{"compound": "indium monoselenide", "system": "free-standing 2D crystal", "method": "DFT (PBE)", "EA [eV]": 4.53}
{"compound": "MoWS2Se2", "space_group": "P3m1, #156", "system": "biaxially strained by +0.5% in the (0001) plane", "method": "GFN1-xTB (tight binding)", "atomic volume [Å³ per atom]": 18.3}
{"compound": "NiIr5Ti4", "space_group": "P4/mmm, #123", "method": "r2SCAN+rVV10", "remark": "doubtful", "near-Fermi-level density of states (DOS, window half-width ≈ 0.2 eV) [states/eV per atom]": 0.802, "largest atomic spin magnetic moment [μ_B]": 0.456}
{"compound": "PtTi6ZrSi8", "space_group": "Pm, #6", "method": "PET-OMat-S (machine-learned potential)", "remark": "without LO-TO splitting", "highest optical phonon frequency at Γ [cm⁻¹]": 437}
{"compound": "Ge5SiN8", "space_group": "I-4, #82", "system": "biaxially strained by +1% in the (001) plane", "method": "DFT (PBEsol)", "out-of-plane strain normal to (001) [%]": -1.164}
{"compound": "ScNbN2I2", "space_group": "P-6m2", "method": "r2SCAN meta-GGA", "near-Fermi-level density of states (DOS, window half-width ≈ 0.2 eV) [states/eV per atom]": 0.591}
{"compound": "NbTiS3Se", "space_group": "P3m1", "method": "PBE+D3(BJ)", "mass per unit volume [g/cc]": 4.588, "mean nearest-neighbour (NN) spacing [Å]": 2.467, "unit-cell edge length a [Å]": 3.338, "lattice parameter c [Å]": 11.85, "mean distance between the titanium site and the 6 closest atoms [Å]": 2.437}
{"compound": "MoNbSe4", "space_group": "Cm, #8", "system": "ε_[100] = -0.75%, uniaxial", "method": "r2SCAN+D3(BJ)", "atomic volume [Å³ per atom]": 20.8}
{"compound": "TaSiC2", "space_group": "P63mc", "method": "PET-MAD-S 1.6 (machine-learned potential)", "modulus of rigidity (Hill average) [GPa]": 93.31, "VRH Young's modulus [GPa]": 243.3, "C11 [GPa]": 352.4, "C12 [GPa]": 94.58, "C13 [GPa]": 161.1, "C33 [GPa]": 323.6}
{"compound": "D022-TiGa3", "space_group": "I4/mmm", "system": "on the lattice of TiAl3", "method": "DFT (PBEsol)", "mean nearest-neighbour (NN) spacing [Å]": 2.698, "mean distance between the gallium site and the 12 closest atoms [Å]": 2.810}
{"compound": "TaSiCSn", "space_group": "Pmm2", "method": "DFT (PBEsol)", "remark": "doubtful", "average Fermi velocity [10⁵ m/s]": 3.823}
{"compound": "SrCaW2Se6", "space_group": "P4/mmm", "method": "AM05", "remark": "doubtful: it includes the strain energy of another functional's geometry", "formation energy [eV per atom]": -0.49}
{"compound": "vanadium dioxide", "space_group": "P3121, #152", "experiment": "VO2 (P21/c): band gap = 0.7 eV (300 K)", "method": "DFT (PBEsol)", "calculated electronic band gap [eV]": 0.00}
{"compound": "fluorite-type barium chloride", "method": "DFT-LDA", "remark": "doubtful: it includes the strain energy of another functional's geometry", "relative energy vs. the Pnma polymorph [meV atom⁻¹]": 4.03}
{"compound": "NbTaV2O8", "space_group": "C222, #21", "system": "-4.5% biaxial strain parallel to (001), zero out-of-plane strain", "method": "DFT (PBE)", "near-Fermi-level density of states (DOS, window half-width ≈ 0.4 eV) [states/eV per atom]": 0.458, "spin polarisation of the electronic states near the Fermi level [%]": 85.98, "largest atomic spin magnetic moment [μ_B]": 1.666, "energy relative to the unstrained structure [meV atom⁻¹]": 60.70, "average in-plane stress (tensile positive) [GPa]": -17.98}
{"compound": "NbTaC2", "space_group": "P-6, #174", "method": "DFT (PBEsol)", "atomic volume [Å³ per atom]": 11.9}
{"compound": "elpasolite CLYC", "system": "1.5 GPa", "experiment": "Cs2LiYCl6 (Fm-3m) at ambient pressure: volume = 28.82 Å³/atom (diffraction)", "method": "DFT-LDA", "atomic volume [Å³ per atom]": 24.9}
{"compound": "Tl3In3LuMg", "space_group": "P-4m2, #115", "system": "biaxially strained by +1% in the (001) plane", "method": "DFT (PBE)", "atomic volume [Å³ per atom]": 26.5}
{"compound": "marcasite-type FeP2", "space_group": "Pnnm", "system": "+3% biaxial strain in the (001) plane", "method": "DFT-LDA", "remark": "doubtful: the gap is so narrow that the bands may be inverted", "harmonic mean of the directional hole effective masses [m₀]": 3.661}
{"compound": "Al2ScIn3N6", "space_group": "C2", "method": "DFT (PBEsol)", "me* [m₀]": 0.20}
{"compound": "SnRuSr2O6", "space_group": "P4/mmm, #123", "system": "4 GPa", "method": "SCAN", "remark": "not the ground state; doubtful", "spin polarisation of the electronic states near the Fermi level [%]": -96.39, "largest atomic spin magnetic moment [μ_B]": 1.393}
{"compound": "K2IBr", "space_group": "P4/mmm", "method": "GW (G0W0 from PBE)", "calculated minimum direct band gap [eV]": 6.323}
{"compound": "Ga2InN2As", "space_group": "I-4m2, #119", "method": "DFT (PBE)", "unit-cell edge length a [Å]": 3.615, "lattice parameter c [Å]": 15.42, "mass per unit volume [g/cc]": 5.886, "mean nearest-neighbour (NN) spacing [Å]": 2.151}
{"compound": "MgCdZnO3", "space_group": "P3m1", "system": "-0.75% uniaxial strain along [1-100]", "method": "CHGNet 0.3.0 (machine-learned potential)", "energy relative to the unstrained structure [meV atom⁻¹]": 0.029, "axial stress under uniaxial loading (tensile positive) [GPa]": -0.529}
{"compound": "MnCuSb", "space_group": "I-4m2, #119", "system": "ε_[110] = -2%, uniaxial", "method": "PET-OMat-S (machine-learned potential)", "energy relative to the unstrained structure [meV atom⁻¹]": 1.095, "axial stress under uniaxial loading (tensile positive) [GPa]": -0.936}
{"compound": "Cd6S5Se", "space_group": "P3m1, #156", "method": "HSE06 hybrid DFT", "calculated electronic band gap [eV]": 1.77}
{"compound": "Al2Se3", "space_group": "P61", "experiment": "Al2Se3 (phase not stated): formation enthalpy = -135 kcal/mol (298 K)", "method": "PET-OMat-S (machine-learned potential)", "formation energy [eV per atom]": -0.84}
{"compound": "orthorhombic perovskite SZO", "space_group": "Pnma, #62", "system": "ε_[010] = -1.5%, uniaxial", "experiment": "SrZrO3 (orthorhombic perovskite, Pnma): a = 5.821, b = 8.208, c = 5.801 Å (Pnma setting, powder XRD, on the paper's own axes); unstrained SrZrO3 (Pnma): density = 5.48 g/cm³", "method": "DFT (PBEsol)", "unit-cell edge length a [Å]": 5.833, "lattice parameter b [Å]": 8.040, "lattice parameter c [Å]": 5.784, "mass per unit volume [g/cc]": 5.555, "mean nearest-neighbour (NN) spacing [Å]": 2.163, "minimum distance from Zr to its nearest neighbors [Å]": 2.070}
{"compound": "SnIn", "space_group": "P63/mmc, #194", "system": "+1% biaxial strain parallel to (11-20), zero out-of-plane strain", "method": "MACE-MPA-0 (machine-learned potential)", "energy relative to the unstrained structure [meV atom⁻¹]": 1.378, "average in-plane stress (tensile positive) [GPa]": 0.720}
{"compound": "germanium diselenide", "space_group": "P-3m1, #164", "method": "rev-vdW-DF2", "minimum optical phonon frequency ω_min at the Γ point (imaginary modes negative) [cm⁻¹]": 107.0}
{"compound": "B2NP", "space_group": "Cm, #8", "method": "GFN1-xTB (tight binding)", "calculated electronic band gap [eV]": 0.00}
{"compound": "ε-iron monosilicide", "space_group": "P213, #198", "experiment": "band gap = 0.06 eV (B20 cubic chiral, single crystal, electrical resistivity)", "method": "HSE06 hybrid DFT", "remark": "doubtful: the step to a band edge, which was taken from another method's bands, may not hold here", "calculated electronic band gap [eV]": 1.41}